Calculated properties

Calculations on rhombohedral RuPtCoNi2Al3 in R3m (superlattice with a 1 + 1 repeat) with vdW-DF-cx (remark: doubtful: it includes the strain energy of another functional's geometry) yield a heat of formation of -0.5 eV atom⁻¹.
Calculations on trigonal Au2In2Sb in P-3m1 with revTPSS (remark: doubtful: it includes the strain energy of another functional's geometry) yield a heat of formation of 0.0 eV atom⁻¹.
With r2SCAN meta-GGA, we obtain for monoclinic ordered AgIn0.5Ga0.5O2 in P2/c (superlattice with a 2 + 2 repeat) a heat of formation of -1.3 eV atom⁻¹.
Calculations on orthorhombic CaPbCu4O6 in Pmm2 (superlattice with a 1 + 1 repeat) with DFT (PBEsol) yield a heat of formation of -1.0 eV atom⁻¹.
Calculations on tetragonal GePbC in I4_1md with DFT (PBEsol) (remark: doubtful: the cell's symmetry or starting geometry may have kept it from a lower structure) yield a heat of formation of 0.9 eV atom⁻¹.
Calculations on monoclinic ordered Ba0.5Sr0.5Sb2 in Pm (superlattice with a 1 + 1 repeat) with HSE06 hybrid DFT (remark: doubtful: it includes the strain energy of another functional's geometry) yield a heat of formation of -0.8 eV atom⁻¹.
Experimentally, BaMoO4 (I41/a) has a formation enthalpy of -2.674 eV/atom (scheelite, tetragonal, powder, 298.15 K, solution calorimetry). Calculations on scheelite-type barium molybdate(VI) with r2SCAN meta-GGA yield a heat of formation of -2.8 eV atom⁻¹.
Calculations on Cu4Ge2TeSSe4 in Cm (1 + 1 superlattice) with N12 yield a heat of formation of -0.2 eV atom⁻¹.
Calculations on tetragonal cuprous aluminum tetrabromide in I-4 with PET-OMAD-S (machine-learned potential) yield a heat of formation of -0.9 eV atom⁻¹.
With LAK, we obtain for tetragonal CrWNi6 in P4/mmm (superlattice with a 1 + 1 repeat) (remark: doubtful: it includes the strain energy of another functional's geometry) a heat of formation of 0.3 eV atom⁻¹.
Calculations on orthorhombic LaYIr2Zn in Pmmm (superlattice with a 1 + 1 repeat) with r2SCAN meta-GGA yield a heat of formation of -0.8 eV atom⁻¹.
With DFT (PBEsol), we obtain for trigonal ordered RuSi0.5Ge0.5 in P-3m1 (superlattice with a 3 + 3 repeat) a heat of formation of -0.5 eV atom⁻¹.
With DFT-LDA, we obtain for orthorhombic Pt2Rh2CuAl3 in Pmmm (superlattice with a 1 + 1 repeat) (remark: doubtful: it includes the strain energy of another functional's geometry) a heat of formation of -0.9 eV atom⁻¹.
Calculations on orthorhombic MgRuZn in Amm2 with PET-OMat-S (machine-learned potential) yield a heat of formation of 0.0 eV atom⁻¹.
Calculations on Li2Au2Ni in Pmmn (2 + 2 superlattice) with DFT-LDA (remark: doubtful: it includes the strain energy of another functional's geometry) yield a heat of formation of -0.2 eV atom⁻¹.
With DFT (PBEsol), we obtain for tetragonal bismuth antimonate in I4_1/a a heat of formation of -1.3 eV atom⁻¹.